monoclinic Sn2CdPbSe4 [No. 12], -1.5% biaxial strain in the (010) plane by DFT-r2SCAN → volume 26.5 Å³ per atom
orthorhombic TaLuN2O [No. 46] by SG4 → volume 12.0 Å³ per atom
monoclinic LaCa4B3O10 [No. 8], at 2.5 GPa by MACE-MPA-0 (machine-learned potential) → volume 12.9 Å³ per atom [measured: LaCa4B3O10 (Cm) at ambient pressure: volume = 13.01 Å³/atom (diffraction)]
tetragonal PdTa2 [No. 139] by DFT-r2SCAN → volume 16.8 Å³ per atom
tetragonal Sn3Ge2C [No. 119], +1% uniaxial strain along [001] by DFT-r2SCAN → volume 24.2 Å³ per atom
monoclinic PdTeO3 [No. 11], +1% biaxial strain in the (001) plane by rVV10 → volume 15.8 Å³ per atom
rhombohedral NbMg3SbO8 [No. 160] by DFT-HSE06 → volume 11.9 Å³ per atom
Zn3Ag [Cmmm] by PET-OMAD-S (machine-learned potential) → volume 14.6 Å³ per atom